Computed values

| Crystal | Space group | System | Functional | Remark | Highest zone-center phonon frequency [cm⁻¹] | experimental value |
|---|---|---|---|---|---|---|
| tetragonal CdGeBi2 | #122 | - | r2SCAN | without LO-TO splitting | 186 | - |
| trigonal Ta2Zr2CN | #156 | - | PET-OMAD-S (machine-learned potential) | without LO-TO splitting | 610 | - |
| rhombohedral Hg6S5Se | #160 | - | PBEsol | without LO-TO splitting | 281 | - |
| hexagonal GaBNAs | #187 | under an applied pressure of 0.5 GPa | rev-vdW-DF2 | without LO-TO splitting | 911 | - |
| Sn2O3 | C2/m | -2% biaxial strain in the (001) plane | MACE-MPA-0+D3(BJ) (machine-learned potential) | without LO-TO splitting | 572 | - |
| cubic perovskite BaMoO3 | Pm-3m | -1% uniaxial strain along [001] | HSE12s | without LO-TO splitting | 578 | - |
| tetragonal YZrCu | #129 | - | MACE-MPA-0 (machine-learned potential) | without LO-TO splitting | 177 | - |
| trigonal ZrVI6 | #162 | under an applied pressure of 8 GPa | r2SCAN+D3(BJ) | not the ground state; without LO-TO splitting | 248 | - |
| trigonal diiron silicide (Fe2Si) | #164 | biaxially strained by +1% in the (0001) plane | PBEsol | without LO-TO splitting | 359 | - |
| Cu3Sn | P63/mmc | -1.5% biaxial strain in the (11-20) plane | HSE06 | without LO-TO splitting | 215 | - |
| CdI2-type silicon(IV) sulfide | - | +3% biaxial strain parallel to (0001), zero out-of-plane strain | rVV10 | without LO-TO splitting | 510 | unstrained SiS2 (bulk chain structure of edge-sharing tetrahedra, Ibam): highest zone-centre phonon = 630 cm⁻¹ (Raman) |
| orthorhombic Y2Ir2In | #71 | biaxially strained by -3% in the (100) plane | PET-OMAD-S (machine-learned potential) | without LO-TO splitting | 208 | - |